Computed values

orthorhombic Tb2Ni2Al (Immm) by r²SCAN → formation energy -0.54 eV/atom
chalcopyrite cadmium silicon diphosphide, (1 0 1) facet by r²SCAN+rVV10 (remark: perhaps lowered by a distortion) → surface energy 1.11 J/m2
orthorhombic SrSnSi5N8 (Pmn21) by HSE06 → calculated band gap 3.15 eV
ZnTiSiO5 (Cc), (11-2) surface by r²SCAN (remark: may be polar) → surface energy 1.25 J/m2
trigonal Li13MgScZr6N14 (P3) by r²SCAN → magnetic moment 0.00 μB/atom
ZnBeS2 (Pna21) by DD-RSH-CAM with spin-orbit coupling → calculated excess of the least direct gap over the band gap by DD-RSH-CAM 0.09 eV
cubic Al2Hf2O7 (Fd-3m) by HSE06 → calculated least direct gap 4.78 eV
monoclinic V3Ni10Ga (C2/m) by r²SCAN → shear modulus 94 GPa, Young's modulus 248 GPa
rhombohedral CsHf2N3 (R-3m) by r²SCAN → volume 15.5 Å³/atom
rhombohedral Sr7Pt4Ag2Sb6Cl2 (R-3m) by r²SCAN+rVV10 → shear modulus 26 GPa, Young's modulus 68 GPa
hexagonal hafnium diboride by r²SCAN → density 11.21 g/cm³, cohesive energy 7.32 eV/atom, states at Fermi level 0.088 per eV per atom [experiment: density = 11.2 g/cm³ (AlB2 type, X-ray density), cohesive energy = 7.24 eV per atom (hexagonal, atomization energy from thermochemical data at 298 K)]
AlP (Pm-3n) by HSE06 → calculated band gap 2.20 eV [experiment: AlP (F-43m): band gap = 2.45 eV (300 K, indirect absorption edge)]
Ir6O (P-3m1) by r²SCAN → bulk modulus 321 GPa
monoclinic Nb2WRe5N12 (Cm) by r²SCAN → magnetic moment 0.00 μB/atom
Ni2SnI6 (R3m), (01-12) surface by r²SCAN+rVV10 → surface energy 0.20 J/m2
orthorhombic Hf3AlN (Cmcm), (0 1 0) facet by r²SCAN → work function 4.76 eV